Computed values

rev-vdW-DF2 run on Al5NbTiW (No. 123) finished: density of states within about 0.4 eV of the Fermi level = 0.585 states/eV per atom
BLYP run on CsH4PdRb (No. 118) finished: bulk modulus = 11 GPa
DD-r2SCANH run on ordered Sc0.2Al0.8N (No. 119) finished: calculated widest gap near the Fermi level = 4.598 eV, calculated gap between filled and empty levels = 4.598 eV [measured: Sc0.2Al0.8N (alloy, P63mc): band gap = 5.0 eV (film, absorption edge from spectroscopic ellipsometry)]
PET-OMat-S (machine-learned potential) run on Pt2Si3 (No. 194), tungsten on the silicon site (4-fold site), site fraction 1/18 finished: substitution energy = 2.5 eV
SCAN run on B11 AgTi (No. 129), tungsten on the titanium site, site fraction 1/16 finished: density of states within about 0.4 eV of the Fermi level = 0.632 states/eV per atom
PET-OMat-S (machine-learned potential) run on MnRh3Pt (P21/m) (remark: not the ground state) finished: formation energy = -0.1 eV/atom
DFT-PBEsol run on Ge3SSe4Sn2 (No. 8), antimony on the tin site (next to 6 Se), site fraction 1/6 (remark: doubtful) finished: substitution energy = 0.9 eV
DFT-PBEsol run on CaNbO3(001) surface (No. 62), 5.5 Å thick film finished: work function = 2.6 eV
DFT-r2SCAN run on Ba3Zr2PbO9 (P-3m1), Ta substituting for Zr, 1 in 6 (remark: doubtful: the moment doesn't fit the electron count, so bands are partly filled on this k-mesh) finished: net spin moment of the cell = 0.852 μB, largest spin moment on one atom = 0.063 μB
HISS run on BaCa3Pd, (10-10) film, about 14 Å thick (on the ordered crystal's own axes), with Eu for the outermost Ba finished: density of states within about 0.2 eV of the Fermi level = 0.648 states/eV per atom, spin polarisation near the Fermi level = 12.44 %, largest spin moment on one atom = 7.203 μB
MACE-MPA-0 (machine-learned potential) run on Al3Ni13 (No. 38), lead on the aluminum site (next to 2 Al and 10 Ni), site fraction 1/6 finished: substitution energy = 2.8 eV
DFT (LDA) run on Ca4IrO6 (No. 167), barium on the calcium site (6-fold site), site fraction 1/16 (remark: doubtful: it includes the strain energy of another functional's geometry) finished: substitution energy = 2.3 eV
DFT-PBEsol run on AsBa2NZn (No. 11), neutral nitrogen interstitial, 30 atoms per supercell finished: net spin moment of the cell = 1 μB, largest spin moment on one atom = 0.178 μB
DFT-r2SCAN run on SiV5(100) surface (No. 65), 6.1 Å thick film finished: density of states within about 0.2 eV of the Fermi level = 1.149 states/eV per atom
DFT-HSE06 run on AlCu4Ti3 (No. 25), zinc on the aluminum site, site fraction 1/4 finished: substitution energy = 0.8 eV
HISS run on LaPt2Ge (Pnma), (100) surface, 11.4 Å film (remark: doubtful: it includes the strain energy of another functional's geometry) finished: surface energy = 1.5 J/m2